beta-Cu2HgI4(101) surface (space group I-42m, No. 121), 10.8 Å film by r2SCAN → mean distance to the nearest neighbour 2.579 Å, distance between the film's outermost nuclei 9.998 Å, shortest distance between two atoms 2.513 Å
Ba2CoO4 (space group Pnma, No. 62), neutral oxygen-site vacancy (5-fold site), 28-atom cell by r2SCAN (remark: not the ground state) → net spin moment of the cell 18 μB, largest spin moment on one atom 2.859 μB
MoAlB MAB phase by PBEsol → lattice constant a 3.187 Å, lattice constant b 13.97 Å, lattice constant c 3.093 Å [expt.: a = 3.21, b = 13.98, c = 3.1 Å (polycrystal, XRD, on the paper's own axes)]
HfPtSe4, 2D sheet by PBE0@PBE → calculated band gap 2.17 eV
Cu2CdSnO4 (space group C2/m) by PBEsol → formation energy -1.05 eV per atom
ordered Hf0.5Zr0.5N(11-20) surface (space group P-6m2, No. 187), 9.4 Å film by LDA → work function 3.44 eV
ordered SbSBr0.5I0.5, 2D sheet by HSEsol → calculated widest gap near the Fermi level 2.441 eV, calculated gap between filled and empty levels 2.441 eV
Pb2SSe (space group P3m1) by PBEsol → mean electron effective mass 0.27 electron masses
Ni (space group Fm-3m), (001) surface, 19.3 Å film by EAM (force field) → surface energy 1.87 J/m² [expt.: Ni (Fm-3m): mean surface energy = 2.28 J/m²]
ordered NaTa0.5Nb0.5O3 (space group R3, No. 146) by PBE (remark: doubtful) → hole mass (harmonic mean over directions) 3.321 m_e
CdAlInO4 (space group Imma, No. 74) by PBE → volume 12.6 Å³ per atom
HfSTe, 2D sheet by PBE → work function 4.65 eV
In6Se3Te2S (space group Cm, No. 8) by PET-OMat-S+D3(BJ) (machine-learned potential) → shear modulus (Hill average) 13.17 GPa, Young's modulus (Hill average) 33.74 GPa, highest zone-centre vibration of the computed cell 269.4 cm⁻¹, energy of mixing from In2SeS and In2SeTe in the R3m structure -5.016 meV/atom
ordered W0.8Mo0.2 (space group R-3m, No. 166) by r2SCAN → density of states within about 0.2 eV of the Fermi level 0.414 states/eV per atom
NiAl4(10-11) surface (space group R-3m, No. 166), 4.9 Å film by LDA → density of states within about 0.2 eV of the Fermi level 0.500 states/eV per atom
TiCrI6 (space group R3), sheet, 2 layers by PBE+D3(BJ) → largest spin moment on one atom 3.065 μB
Fe2CoNi2(110) surface (space group I4mm, No. 107), 5.2 Å film by MEAM (force field) → surface energy 2.11 J/m²
wurtzite CdSe (space group P63mc), (10-10) surface, 3.7 Å film by PBEsol → mean distance to the nearest neighbour 2.568 Å, distance between the film's outermost nuclei 1.907 Å, shortest distance between two atoms 2.568 Å
InAs, (110)-cut slab, about 13 Å thick by PBE+D2 → ionization potential 4.86 eV
ordered Sc0.6Al0.2In0.2N (space group Imm2, No. 44) by PW91 → calculated band gap 1.09 eV
MnFePtCo(110) surface (space group P4mm, No. 99), 4.1 Å film by r2SCAN → calculated band gap 0.00 eV
KCaCO3F (space group P-6m2, No. 187), neutral potassium-site vacancy, 28-atom cell, from the pure elements by PBEsol (remark: doubtful: it includes the strain energy of another functional's geometry) → formation energy 4.50 eV
ScCd3(0001) surface (space group P6_3/mmc, No. 194), 9.8 Å film by SevenNet-0 (machine-learned potential) → surface energy 0.66 J/m²
WS2 (space group P6_3/mmc, No. 194), 2D sheet, 2 layers by HSE06@PBE → calculated band gap 1.89 eV [expt.: WS2 (monolayer, P63/mmc): optical gap = 2.01 eV (monolayer, 295 K, photoluminescence)]
Fe3CoB2 (space group Fmm2, No. 42) by PET-OMat-S (machine-learned potential) → bulk modulus 234 GPa
NbP(11-20) surface (space group P-6m2, No. 187), 11.6 Å film by PBEsol (remark: doubtful: it includes the strain energy of another functional's geometry) → surface energy 2.65 J/m²
ZrSiC2 (space group R3m, No. 160) by LDA (remark: doubtful: it includes the strain energy of another functional's geometry) → formation energy 0.06 eV per atom
CrPSe4 (space group C2/m) by rev-vdW-DF2 → largest spin moment on one atom 2.807 μB
wurtzite MgTe(10-10) surface (space group P6_3mc, No. 186), 15.8 Å film by HSE06@PBE → electron affinity 3.07 eV
MgCd2Zn2Te5 (space group Imm2), (010) surface, 4.5 Å film by r2SCAN → ionization potential 5.64 eV
Ba2S3(110) surface (space group I4_1md, No. 109), 4.3 Å film by PBE+D3(BJ) → ionization potential 4.31 eV
CuAl2S4, neutral Cu vacancy in a sheet, 28-atom cell by PBEsol (remark: doubtful: a reported test of magnetic order or of stability may not show what is said of it) → work function 5.35 eV